Computed values

Within DFT-HSE06, ScCuBaS3 (Cmcm) is found to have a calculated bandgap of 1.8 eV. As measured, ScCuBaS3 (Cmcm) has a band gap of 2.06 eV (powder, diffuse reflection spectroscopy).